YSc3Cu4 in Im-3m was studied in PET-MAD-S 1.6 (machine-learned potential), where its bulk modulus K equals 80 GPa.

Within PBEsol, the (11-20) surface of CdCrSe2 in R3m (4.2 Å film) is found to have an EA of 4.07 eV.

The point defect V(N) (q = 0) (3-fold site) in NaSi2N3 in Cm (36-atom supercell) was studied in PBEsol (remark: doubtful: it relaxed to a cell whose proportions differ from the given one's by over 8%), where its calculated largest energy gap near the Fermi level equals 1.744 eV and its calculated E_gap (HOMO-LUMO) equals 0.475 eV.

Within r²SCAN, the (110) face of Sc2CN in P4/mmm (11.5 Å thick layer) is found to have a density of states within about 0.2 eV of the Fermi energy of 0.494 states/eV per atom.

α′-InAg3 was studied in PBE, where its a equals 4.233 angstrom. In the lab, it shows a = 4.144 Å (diffraction).

The point defect V(Zn) (q = 0) (next to 4 Te) in ordered ZnSe0.25Te0.75 in P-4m2 (32-atom supercell) was studied in r2SCAN+D4 (remark: doubtful: the moment doesn't fit the electron count, so bands are partly filled on this k-mesh), where its total spin magnetic moment of the cell equals 0.584 Bohr magnetons and its largest local spin magnetic moment μ_spin equals 0.044 Bohr magnetons.

A sheet of ordered VTa0.5Nb0.5As2Br2 was studied in HSE06, where its largest local spin magnetic moment μ_spin equals 1.683 Bohr magnetons.

Within LDA, copper aluminum tin oxide (CuAlSnO4) in Imma is found to have a net spin moment of 0.00 μB per atom.

The (111) face of Ag (metallic silver) (9.6 Å thick layer) was studied in MEAM (force field), where its specific surface energy equals 0.83 J/m². Measurements on Ag (Fm-3m) find a mean surface energy of 1.14 J/m².

Nb2ZrHf3C3N3 in Pm was studied in PET-OMat-S (machine-learned potential), where its ΔEf equals -1.28 eV per atom.

defect stannite In2HgTe4 was studied in r²SCAN, where its ΔEf equals -0.41 eV per atom.

The (100) face of Sb2BiBrI2 in P21 (8.7 Å thick layer) was studied in PET-MAD-S 1.6+D3(BJ) (machine-learned potential) (remark: doubtful), where its specific surface energy equals 0.16 J/m².

Within WC, ordered SrZr0.5Ti0.5O3 in Fm-3m (remark: doubtful: the cell and its end members may not have kept one structure) is found to have an enthalpy of mixing ΔH_mix from the Pm-3m end members SrTiO3 and SrZrO3 of 1.256 meV atom⁻¹.

The (010) surface of marcasite-type OsP2 in Pnnm (14.7 Å film) was studied in PBEsol, where its ionization energy equals 5.44 eV.

The (110) face of cubic aluminium nitride in F-43m (9.3 Å thick layer) was studied in WC, where its calculated energy gap equals 2.67 eV. As measured, bulk AlN (zincblende, F-43m) has a band gap of 5.4 eV (0 K).

Li2TiF6 (lithium hexafluorotitanate) in P42/mnm was studied in SevenNet-l3i5 (machine-learned potential), where its ΔEf equals -3.29 eV per atom.